Calculated properties

At the r²SCAN level, Ru2Ag (R32) shows a volume of 14.6 Å³ per atom.

According to HSE06+D3(BJ), InAlTe3 (Cmc21) (remark: without LO-TO splitting) has a highest-frequency Γ mode without LO–TO splitting of 361 cm⁻¹.

According to vdW-DF3-opt2, PdIn2 (I4/mcm) has a volume of 20.6 Å³ per atom.

According to PET-OMat-S (machine-learned potential), Au7Ga (Fm-3m) (remark: without LO-TO splitting) has a highest-frequency Γ mode without LO–TO splitting of 139 cm⁻¹.

At the PBEsol level, TiNb2 (Fd-3m) shows a N(E) within ~0.2 eV of E_F of 2.032 states/eV per atom, a ħω_p (directional average) of 4.391 eV and a (ρλ)_avg over directions of 6.727 10⁻¹⁶ Ω m².

According to optPBE-vdW, VNO2F6 (Cmmm) (at 2 GPa) (remark: without LO-TO splitting) has a highest-frequency Γ mode without LO–TO splitting of 2422 cm⁻¹.

According to SCAN, Ta4AuC2As (P-6m2) has a N(E) within ~0.2 eV of E_F of 0.282 states/eV per atom.

At the mBEEF level, BaBiAs (P21/m) shows a volume of 34.2 Å³ per atom.

At the r²SCAN level, CaLaAuZn (F-43m) shows a lattice parameter along the a axis of 7.390 Å, a density of 7.263 g cm⁻³ and a mean nearest-neighbour distance of 3.200 Å.

At the PET-OMAD-S (machine-learned potential) level, Sr2AlGeP (P21/m) shows a formation energy from the elements of -0.76 eV per atom.

According to SOGGA, defect chalcopyrite CdGa2Te4 (lattice fixed to that of MgGa2Te4) has a calculated bandgap of 1.10 eV.

At the PET-OMAD-S (machine-learned potential) level, SrLa2Hg3 (P4/mmm) shows a lowest optical phonon frequency at Γ (imaginary shown as negative) of 39.24 cm⁻¹.

At the PBEsol level, MoRhPt2Al4 (P4mm) shows a lowest optical phonon frequency at Γ (imaginary shown as negative) of 71.78 cm⁻¹.

At the PBEsol level, Ca3SeC3 (P-6m2) ((0001) plane strained biaxially by +2%) shows a volume of 19.1 Å³ per atom.

At the HSE06 level, zinc-blende BeSe (F-43m) shows a calculated E_g^dir of 5.370 eV. As measured, it has a smallest direct gap of 5.5 eV (zincblende, direct gap at zone centre).

At the GW (G₀W₀@r²SCAN) level, ScAgTe2 (P-421m) shows a calculated bandgap of 1.27 eV.

At the BLYP level, Mg5SSe4 (I4/mmm) ((001) plane strained biaxially by -1.5%) shows a volume of 20.9 Å³ per atom.

According to HSE06, TaW5Rh2 (P-4m2) has a N(E) within ~0.2 eV of E_F of 0.769 states/eV per atom.

According to GW (G₀W₀@HSE06), NiPtGeO6 (Cm) has a calculated bandgap of 2.77 eV.

According to HISS, Hf2SnSb3 (P-4m2) has a N(E) within ~0.2 eV of E_F of 0.318 states/eV per atom.

At the PBEsol level, LaCu2Zn2B (P4/mmm) (remark: doubtful) shows a ħω_p,c of 2.879 eV and a ρλ along the c-axis of 23.05 10⁻¹⁶ Ω m².

According to LDA, Y4SeS3Cl4 (Fmm2) has a conduction-band effective mass of 0.72 m0.

According to HISS, BaGeF4 (Amm2) has a calculated E_g^dir of 6.647 eV.

At the WC level, Mg3Y (Pm-3m) (remark: without LO-TO splitting) shows a highest-frequency Γ mode without LO–TO splitting of 232 cm⁻¹.

At the r²SCAN+rVV10 level, Rh4Ni (I4/m) shows a calculated bandgap of 0.00 eV.

At the PET-OMAD-S (machine-learned potential) level, Zr2VC3 (P-3m1) shows a C44 of 188.7 GPa, a Poisson's ratio from the Hill-averaged bulk and shear moduli of 0.217, a longitudinal sound speed in the polycrystalline material of 8.436 km/s, a transverse wave speed c_T in a polycrystalline solid of 5.074 km/s and a Debye temperature Θ_D from the average sound velocity of 745.2 K.

According to r²SCAN, VZrTaO6 (P42nm) (lattice fixed to that of VRuTaO6) has a mean nearest-neighbour distance of 1.955 Å and a ⟨d_NN⟩ (Zr site, 6-fold coordination) of 2.046 Å.

At the HISS level, Y6AlGaN2 (Fm-3m) (+6.75% [110]/[001] shear strain) (remark: without LO-TO splitting) shows a highest-frequency Γ mode without LO–TO splitting of 452 cm⁻¹.

At the PBEsol+DMFT level, MnNiCu2 (I-4m2) shows a largest persistent d-electron local moment in the paramagnet of 3.545 Bohr magnetons and a maximum short-time (τ = 0) d-shell moment of 3.684 Bohr magnetons.

At the CHGNet 0.3.0 (machine-learned potential) level, ZnPd2Cu (Fm-3m) ((110) plane strained biaxially by -1.6%) (remark: without LO-TO splitting) shows a highest-frequency Γ mode without LO–TO splitting of 169 cm⁻¹.

At the HSE06 level, Cs4Mg2Zn2As3P (Fmm2) shows a conduction-band effective mass of 0.19 m0.

At the GFN1-xTB (tight binding) level, c-BP shows a volume of 12.0 Å³ per atom. Experimentally, it has a volume of 11.68 Å³/atom (diffraction).